Simulation summary

When C26H16Se2 (No. 13) is calculated with SevenNet-0+D3(BJ) (machine-learned potential) (remark: doubtful: it relaxed to a cell whose proportions differ from the given one's by over 8%), the average volume per atom is 10.5 A^3/atom.
When AlTi5 (No. 189) is calculated with revTPSS, the average volume per atom is 16.5 A^3/atom.
When GaIn3As4 (No. 139) (at 2 GPa) is calculated with GGA-PBEsol, the average volume per atom is 21.2 A^3/atom.
We ran GGA-PBEsol on Zn2SnCdTe4 (No. 42) and found that its average volume per atom is 33.3 A^3/atom.
We ran r²SCAN on SnTl4Se8 (No. 160) and found that its average volume per atom is 29.4 A^3/atom.
When Ga4CuPd3La2 (No. 115) (-2.4% uniaxial strain along [100]) is calculated with r²SCAN, the average volume per atom is 19.2 A^3/atom.
We ran HSE on Fe6BSi2 (No. 189) (+1.5% biaxial strain in the (0001) plane) and found that its average volume per atom is 11.2 A^3/atom.
We ran HSEsol+SOC on LaCaSe2 (No. 123) (-1.5% biaxial strain in the (001) plane) and found that its average volume per atom is 25.8 A^3/atom.
When Sn2In3Ag3Co4 (No. 160) is calculated with r²SCAN (remark: not the ground state; doubtful: the cell isn't fully relaxed), the average volume per atom is 19.1 A^3/atom.
Measurements on unstrained NbLiO3 (R-3) find a volume of 11.26 Å³/atom (diffraction). We ran r²SCAN on ilmenite-type NbLiO3 (No. 148) (+1.5% uniaxial strain along [1-100]) and found that its average volume per atom is 11.1 A^3/atom.
When RuTiBa4O8 (No. 65) (-0.5% uniaxial strain along [010]) is calculated with r²SCAN, the average volume per atom is 15.4 A^3/atom.
We ran PET-MAD-S 1.6 (machine-learned potential) on CdBeSe2 (No. 122) and found that its average volume per atom is 22.1 A^3/atom.
We ran SevenNet-l3i5 (machine-learned potential) on BiVLuO (No. 51) (remark: doubtful: it relaxed to a cell whose proportions differ from the given one's by over 8%) and found that its average volume per atom is 20.6 A^3/atom.
When Cd2Hg3S2Te3 (Imm2) (at 6 GPa) is calculated with GAM, the average volume per atom is 25.4 A^3/atom.
When AuCa2O2Cl (No. 166) (-1% biaxial strain in the (0001) plane) is calculated with rSCAN, the average volume per atom is 18.6 A^3/atom.
We ran HSE on OsRbCsO4 (No. 82) (I-4 order with 100% unlike pairs) and found that its average volume per atom is 27.8 A^3/atom.